Calculated properties

formula	symmetry	system	method	calculated smallest direct gap [eV]	measured
cubic TeZn	-	ε_[111] = +3%, uniaxial	PBE+D3	1.065	unstrained TeZn (F-43m): band gap = 2.26 eV (bulk)
wurtzite SZn	P6_3mc	P = 7.5 GPa	HSE06@PBE	3.884	SZn (2H, P63mc) at ambient pressure: band gap = 3.91 eV (2 K, gap at Gamma)
cubic BaF2	Fm-3m	+2.4% uniaxial strain along [001]	WC	6.849	unstrained BaF2 (Fm-3m): smallest direct gap = 11.0 eV (far-UV reflectance)
InAlN2	P3m1	-	r2SCAN0	3.072	Al0.5In0.5N (alloy, wurtzite, P63mc): optical gap = 2.56 eV (film, sputtered on sapphire, degenerate n-type 10^20-10^21 cm-3, Burstein-Moss shifted)
B2GaN2P	I-4m2	-	GW (G₀W₀@PBEsol)	1.835	-
antifluorite Rb2O	Fm-3m	-	GW (G₀W₀@PBE)	3.422	-
HgNa2O2	I4/mmm	-	HSE06@PBE	3.196	-
LiI	Fm-3m	+2% uniaxial strain along [001]	PBE0	6.034	unstrained LiI (rock salt, Fm-3m): band gap = 6.1 eV (mostly low-temperature values)
ordered Sc0.25Ga0.5Al0.25N	Cmmm	-	rSCAN	1.031	-
zincite (OZn)	-	ε_[0001] = +2%, uniaxial	GW (G₀W₀@PBE)	1.759	unstrained OZn (wurtzite, P63mc): band gap = 3.2 eV
rocksalt SSr	Fm-3m	-	PBE0@PBE	4.696	smallest direct gap = 4.83 eV (NaCl structure, 2 K, at X)
antifluorite Na2S	Fm-3m	ε_biax = -1% in the (001) plane	HSE06@PBE	3.540	-
rocksalt PbSe	-	-	GW (G₀W₀@PBEsol)	0.578	smallest direct gap = 0.29 eV (rocksalt, 300 K)
ZrSiC2	P3m1	-1.2% uniaxial strain along [11-20]	LDA (VWN)	0.731	-
BNO4	I-4	-	PBE+D3(BJ)	6.582	-
Al3AsSb2	P3m1	ε_[0001] = +3%, uniaxial	HSE06@PBE	0.975	-